formula, symmetry, experimental value, method, unit-cell edge length a [angstrom], lattice constant b [angstrom], lattice parameter c [angstrom]
Cr3B4, Immm, "a = 2.952, b = 2.986, c = 13.02 Å (diffraction, on the paper's own axes)", HSE06, 2.927, 3.138, 12.965